DFT results

formula, symmetry, case, experiment, method, remark, result
zinc-blende AlAs, F-43m, "(110) surface, 4.1 Å film", AlAs (F-43m): ionisation energy = 6 eV, HSE06@PBE, -, ionization potential 6.1 eV
lead hafnate, P4mm, -, -, PBE, doubtful, maximum zone-centre phonon frequency ω_max of the modelled cell 799.8 cm^-1
Ge2SSe, Cm, "(010) face, 9.6 Å film", -, RPBE, -, electron affinity χ 3.9 eV
lanthanum tantalate, I-4m2, -, LaTaO4 (Cmc21): volume = 13.70 Å³/atom (diffraction), PBE, -, volume per atom 16 Å³ per atom
titanium iridium oxide TiIrO4, Cmmm, "(100) face, 12.8 Å film", -, CHGNet 0.3.0 (machine-learned potential), -, surface energy σ 0.7 J m⁻²
IrSbS, Pmn2_1, -, -, revPBE, -, computed E_g 0.4 eV
nickel palladium antimonide Ni2PdSb4, C2/m, "(001) face, 5.3 Å film", -, PBE, doubtful: it includes the strain energy of another functional's geometry, surface energy σ 0.2 J m⁻²
HZO, Pc, "(010) face, 10.1 Å film", -, SevenNet-l3i5 (machine-learned potential), -, surface energy σ 1.6 J m⁻²
rhombohedral Cd1 S1 Se1 Zn1, "R3m, rhombohedral", "substitutional B on the Zn site (next to 4 S), site fraction 1/8", -, PBE+D4, doubtful: it includes the strain energy of another functional's geometry, ΔE_sub 3.2 eV
PTaC2, R3m, "(11-20) face, 9.1 Å film", -, PBEsol, -, film thickness t from the outermost nuclear positions 7.786 Å
NiHI, P6_3/mmc, "(11-20) face, 6.6 Å film", -, PBE, -, surface energy σ 0.2 J m⁻²
HfVS4, P2/m, "sheet, 1 layer", -, LDA, doubtful: it includes the strain energy of another functional's geometry, formation energy from the elements -1.2 eV atom⁻¹
lanthanum bismuth selenide LaBi3Se4, Pm-3m, -, -, LDA, -, volume per atom 28 Å³ per atom
TiIrSi2, Pmc21, -, -, PET-OMat-S (machine-learned potential), without LO-TO splitting, highest phonon wavenumber at q = 0 (without LO–TO splitting) 468 cm^-1
Na2Te, -, "(110) film, about 8 Å thick, with Li for the outermost Na", -, PBE, -, electron affinity χ 2.9 eV
titanium orthosilicate, C2, "Ga_Si center, 1 in 6", -, PBEsol, "doubtful: the moment doesn't fit the electron count, so bands are partly filled on this k-mesh", total magnetization of the cell 0.779 μ_B; maximum local spin moment 0.121 μ_B
indium gallium aluminum arsenide InGa2AlAs4, Pm, "Se_As center (next to 1 Al, 1 Ga and 2 In), 12.5% Se", -, PBEsol, -, length of lattice vector a 7.098 Å; cell parameter along the b axis 4.077 Å; cell length c 7.158 Å; mean distance between the dopant and its 4 nearest neighbours 2.619 Å; relative variation of the volume per atom 1.544 %
C54 titanium digermanide, -, "(100) face, 6.2 Å film", -, r2SCAN, -, density of states within about 0.2 eV of the Fermi energy 0.738 states/eV per atom
Hf4C3N, P4/mmm, "Cl_N center, under +1.6% of biaxial strain in the (001) plane, 1 in 4", -, PBE, -, length of lattice vector a 4.693 Å; cell length c 4.651 Å; mean distance between the dopant and its 6 nearest neighbours 2.534 Å; relative variation of the volume per atom 1.364 %
WMoGeSi3, P4mm, "Zn_Si center (next to 4 Ge, 4 Mo, 1 Si and 1 W), under +2% of biaxial strain in the (001) plane, 16.7% Zn", -, rev-vdW-DF2, -, density of states within about 0.4 eV of the Fermi energy 0.374 states/eV per atom
scandium tantalum sulfide ScTaS6, Pm, -, -, r2SCAN+D3(BJ), -, length of lattice vector a 5.060 Å; cell parameter along the b axis 3.449 Å; cell length c 8.978 Å; crystallographic density D_x 4.468 g/cm³; average nearest-neighbor distance 2.284 Å; β (conventional cell) 97.15 °
magnesium manganese rhodium oxide MgMnRh4O8, F-43m, -, -, PBE, -, conduction-band effective mass 0.61 mₑ
Ga2S2Te, I4_1md, -, -, PBE, -, length of lattice vector a 7.228 Å; cell length c 10.36 Å; crystallographic density D_x 4.066 g/cm³; average nearest-neighbor distance 2.377 Å; shortest interatomic contact 2.325 Å
Cd3Hg2S4Se, R3m, "(11-20) face, 4.2 Å film", -, MACE-MPA-0+D3(BJ) (machine-learned potential), -, surface energy σ 0.4 J m⁻²